Calculations on Tl2Te3 in C2/c, no. 15 with DFT-r2SCAN yield an average volume per atom of 34.8 Å3/atom. When Tl2Te3 (Cc) is measured, the volume is 32.91 Å³/atom (diffraction).
Calculations on AuPdRbCl4 in C2/c, no. 15 with DFT-r2SCAN yield a net magnetization of 0.00 Bohr magnetons per atom.
Calculations on tetragonal chalcocite (Cu2S) with r²SCAN+rVV10 yield a computed VBM–CBM gap of 0.91 eV. Experimentally, Cu2S (phase not stated) has a band gap of 1.2 eV (0 K).
With DFT-r2SCAN, we obtain for FeNi8S8 in Fm-3m, no. 225 a maximum local magnetic moment of 3.01 μ_B, a μ_0M_s of 0.00 T, a magnitude of the spin polarization at the Fermi level of 0.0 % and an E(lowest non-FM order) − E(FM) of -27 meV per magnetic atom.